Computed values

compound & space group & system & theory & remark & result & measured \\
\hline
O₃W & Pm3̄m, no. 221 & - & LDA & - & lowest optical phonon frequency at Γ (imaginary shown as negative) -263.3 cm^-1 & - \\
F₇VY & P2₁/m, no. 11 & - & PBE+U & - & enthalpy of formation -3.7 eV/atom & - \\
Ge₆SSe₃Te₂ & C2/m, no. 12 & - & r2SCAN & - & enthalpy of formation -0.1 eV/atom & - \\
Zr4CoAg & I422 & - & MACE-MPA-0 (machine-learned potential) & - & incompressibility 113 GPa & - \\
Ta3NiSi4 & Pm & -4.5% biaxial strain in the (001) plane, other dimensions held & PBEsol & doubtful: the average over energy may be far from the value at the Fermi level itself, and can even change the other way & DOS near E_F (about ±0.2 eV) 0.394 states/eV per atom & - \\
Ag₂AuBi₂ & Cmce, no. 64 & - & r2SCAN+D4 & - & DOS near E_F (about ±0.2 eV) 0.419 states/eV per atom & - \\
F₇Rb₃Ti & P4/mbm, no. 127 & - & PBE & - & unit-cell parameter a 8.300 Å; unit-cell parameter c 6.041 Å; ρ_calc 3.490 g/cm^3; mean distance to the closest neighbouring atom 2.265 Å; distance from rubidium to the closest atom in its first coordination shell 2.827 Å; longest center-to-vertex distance in the Rb coordination polyhedron 3.114 Å & a = 8.202, c = 5.979 Å (K3SiF7 type); F7Rb3Ti (phase not stated): density 3.63 g/cm³ \\
ilmenite-type MnO₃Ti & - & -3% equibiaxial strain in (0001) & PBEsol & - & unit-cell parameter a 4.926 Å; unit-cell parameter c 14.48 Å; ρ_calc 4.936 g/cm^3; mean distance to the closest neighbouring atom 1.902 Å; distance from titanium to the closest atom in its first coordination shell 1.870 Å; longest center-to-vertex distance in the Ti coordination polyhedron 2.067 Å & unstrained MnO3Ti (ilmenite, R-3): a = 5.137 Å (298 K); unstrained MnO3Ti (pyrophanite, R-3): density 4.54 g/cm³ (specific gravity of mineral) \\
AlGa₃N₄ & P4̄m2, no. 115 & - & PBEsol & without LO-TO splitting & highest optical phonon frequency at Γ 752 cm^-1 & - \\
CaP₂Rh₂ & I4/mmm, no. 139 & - & SevenNet-0 (machine-learned potential) & - & mean atomic volume 16 Å³/atom & - \\
GeO₈SiSn₂ & Pmmm, no. 47 & -0.8% strain applied along the [100] axis & PBE & - & unit-cell parameter a 3.008 Å; unit cell dimension b 6.557 Å; unit-cell parameter c 6.581 Å; ρ_calc 5.964 g/cm^3; mean distance to the closest neighbouring atom 1.939 Å; distance from silicon to the closest atom in its first coordination shell 1.885 Å & - \\
NTi & - & using the HfN cell parameters & PBEsol & without LO-TO splitting & highest optical phonon frequency at Γ 319 cm^-1 & - \\
GeHfO₈Si₂ & Imm2, no. 44 & +2% equibiaxial strain in (001) & PET-MAD-S 1.6+D3(BJ) (machine-learned potential) & - & elastic strain energy 9.315 meV per atom; average in-plane stress (σ_xx + σ_yy)/2 (tensile > 0) 7.649 GPa & - \\
CGe₄PbSi₄ & Imm2, no. 44 & - & r2SCAN & - & DOS near E_F (about ±0.2 eV) 0.131 states/eV per atom & - \\
IIn & - & nanosheet & PBEsol & - & VBM depth below vacuum 4.7 eV & - \\
GeHfNi & F4̄3m, no. 216 & +2% equibiaxial strain in (001) & r2SCAN & without LO-TO splitting & highest optical phonon frequency at Γ 237 cm^-1 & - \\
F₃LiMn & P2₁3, no. 198 & - & PBEsol & not the ground state & calculated E_g 1.8 eV & - \\
NbO₄W & Cmmm, no. 65 & -0.75% strain applied along the [100] axis & PBEsol & - & mean atomic volume 11 Å³/atom & - \\
matlockite (PbFCl) & P4/nmm & - & r2SCAN & without LO-TO splitting & highest optical phonon frequency at Γ 295 cm^-1 & - \\
luzonite-type Ga₃InN₄ & - & - & PBE0 & - & calculated E_g 2.9 eV & In0.25Ga0.75N (alloy, wurtzite, P63mc): band gap 2.71 eV (film, spectroscopic ellipsometry) \\
CdFeO₂ & P4/mmm, no. 123 & - & PET-OMat-S (machine-learned potential) & - & mean atomic volume 13 Å³/atom & - \\
AgCo₆ & P3̄m1, no. 164 & - & PET-OMat-S (machine-learned potential) & - & mean atomic volume 12 Å³/atom & - \\
GeS₅Se₃Sn₃ & Pm, no. 6 & +0.8% equibiaxial strain in (001) & PET-MAD-S 1.6+D3(BJ) (machine-learned potential) & - & elastic strain energy 1.420 meV per atom; average in-plane stress (σ_xx + σ_yy)/2 (tensile > 0) 1.208 GPa & - \\
SrO & Fm-3m & on the lattice of BaO & PBE & - & average electron effective mass 0.31 mₑ & unstrained SrO (phase not stated): electron mass 0.54 m_e (600 to 700 K, Hall mobility) \\